LAK gives zinc-blende ZnS (F-43m) an effective mass of electrons of 0.21 mₑ. As measured, ZnS (F-43m) has an electron mass of 0.2 m_e (infrared cyclotron resonance in pulsed fields).
GLLB-SC gives zinc-blende InP (F-43m) (under biaxial strain of -1.5% in the (001) plane) an effective mass of electrons of 0.09 mₑ. Measurements on unstrained InP (cubic, F-43m) find an electron mass of 0.08 m_e.
rev-vdW-DF2 gives hexagonal Na1 Sb1 Sr1 (P-62m) an effective mass of electrons of 0.14 mₑ.
PBEsol gives BN (F-43m) (+1% biaxial strain in the (001) plane) an effective mass of electrons of 0.38 mₑ.